Compound, Space group, Case, Method, Remark, Result, lab value
BeSi₂Ti, P4/nmm, -, DFT (r2SCAN), -, formation energy -0.41 eV/atom, -
Al₃LiP₄Zn, P4̄3m, -, DD-RSH-CAM with spin-orbit coupling, -, calculated band gap 2.33 eV, -
PrRe2Os2B4, P-4, -, DFT-PBE, 4f moments left out, net magnetic moment 0.00 μB/atom, -
Bi₃Mg₄, R3c, -, DFT-PBE, -, density 6.46 g/cm³; energy above competing phases 49 meV/atom; cohesive energy 2.11 eV/atom; states at Fermi level 0.62 per eV per atom, -
CaVO3, C2/c, -, DFT-PBEsol, -, width W of the frontier d bands 2.28 eV; strongest hopping in the frontier d bands 0.283 eV; dimensions in which the strong hoppings join the ions 3; spread of the frontier d orbitals' levels 0.21 eV, -
KV4O10, C2/m, -, r2SCAN+U, -, volume 13.3 Å³/atom, KV4O10 (Cmcm): volume = 13.26 Å³/atom (diffraction)
B₂FeMn₂Nb₂, Pmmn, -, DFT (r2SCAN), -, volume 12.3 Å³/atom, -
H₄Li₂MgNi, I4̄, -, hybrid DFT (HSE06), -, calculated least direct gap 2.39 eV, -
NaO₆VW, P3, metal: Na, DFT (r2SCAN), -, reduction limit against Na 2.77 V; capacity for Na of the first step of reduction 34 mAh/g; oxidation limit against Na 3.74 V; capacity for Na of the first step of oxidation 51 mAh/g, -
C₂Mo₂V, Cm, -, DFT (r2SCAN), -, density 7.95 g/cm³; energy above competing phases 52 meV/atom; cohesive energy 6.51 eV/atom; states at Fermi level 0.45 per eV per atom, -
potassium pyrosulphate, Cm, -, DFT-PBE, -, volume 20.1 Å³/atom, K2S2O7 (C2/c): volume = 14.95 Å³/atom (diffraction)
AsCl₂Lu₃Te₂, Cmmm, -, DFT (r2SCAN), -, volume 29.2 Å³/atom, -